hexagonal Pr₂O₃ (praseodymium oxide) (P6/mmm); DFT (LDA); calculated band-gap energy: 0.00 eV; vs experiment: Pr2O3 (P-3m1): band gap = 3.5 eV (optical spectra)
monoclinic Sc₇InN₈ (scandium indium nitride) (C2/m); DFT-r2SCAN; calculated band-gap energy: 0.75 eV
tetragonal Zn₂Cd₃Sn₃O₈ (zinc cadmium tin oxide) (P4mm); RPBE+D3; calculated band-gap energy: 0.00 eV
hexagonal-diamond Ge (P63/mmc), +2.4% biaxial strain in the (0001) plane; rev-vdW-DF2; calculated band-gap energy: 0.00 eV